Computed values

We ran PBEsol on tetragonal TiNbCo4Ag2 (space group No. 115) and found that its cell volume per atom is 13 Å3/atom.
We ran HSE06 on trigonal ordered MgS0.125Se0.875 (space group No. 156) ((0001) biaxial strain, ε = -1.5%) and found that its electron effective mass m* is 0.22 m0.
In the lab, Fe0.25Co0.25Ni0.25Pt0.25 (alloy, Fm-3m) shows a saturation moment per atom of 1.464 μB (magnetization isotherm at 50 K). We ran PBEsol on monoclinic FeCoPtNi (space group No. 10) and found that its net magnetization is 1.4 μ_B/atom.
We ran r2SCAN on tetragonal W4MoGe3 (space group No. 140) (in the Nb4MoGe3 lattice) and found that its bulk elastic modulus is 164 GPa.
When hexagonal TaRh3 (space group No. 194) is calculated with TM, the computed VBM–CBM gap is 0.0 eV.
We ran SevenNet-l3i5 (machine-learned potential) on cubic ordered Hf0.5Ti0.5Br3 (space group No. 225) (remark: not the ground state) and found that its E_f is -1.3 eV/atom.
When tetragonal Fe2CoAlC (space group No. 123) (P = 6 GPa) is calculated with PBEsol, the cell volume per atom is 10 Å3/atom.
When rhombohedral Sc2PbZrO6 (space group No. 146) is calculated with PBEsol, the computed direct band gap is 3.171 eV.